SevenNet-0 (machine-learned potential) run on WPBr (P-6m2) (remark: doubtful: it includes the strain energy of another functional's geometry) finished: formation energy = -0.11 eV per atom
PBE+D3(BJ) run on Cd2SnZnO4 (Pm), -1.2% biaxial strain in the (001) plane finished: E_strained − E_unstrained = 1.513 meV atom⁻¹, mean biaxial stress (tension positive) = -1.230 GPa
DFT-PBEsol run on FeRu (P4/nmm), +1.5% biaxial strain in the (001) plane finished: a-axis lattice constant = 2.738 angstrom, c-axis lattice parameter = 13.07 angstrom, density = 10.63 g cm⁻³, average nearest-neighbour interatomic distance = 2.495 angstrom, shortest bond length from Fe to its first coordination sphere = 2.403 angstrom, maximum first-shell Fe–neighbour separation r_max = 3.041 angstrom
r²SCAN+rVV10 run on LaCrGe3 (P63/mmc) (remark: doubtful) finished: V/N = 19.3 Å^3/atom [experiment: volume = 19.20 Å³/atom (295 K, diffraction)]
DFT (LDA) run on Sc4Te2Se (R-3m), -3% biaxial strain parallel to (0001), zero out-of-plane strain finished: electronic density of states near the Fermi level (within about 0.2 eV) = 0.935 states/eV per atom
DFT-PBEsol run on PbSnS2, sheet finished: harmonic mean of the directional hole effective masses = 0.363 mₑ
DFT-PBEsol run on Hf2S (P63/mmc) finished: electronic density of states near the Fermi level (within about 0.2 eV) = 0.393 states/eV per atom
r²SCAN+D4 run on BiSe (P21/c) (remark: doubtful: it relaxed to a cell whose proportions differ from the given one's by over 8%) finished: theoretical Eg = 0.00 eV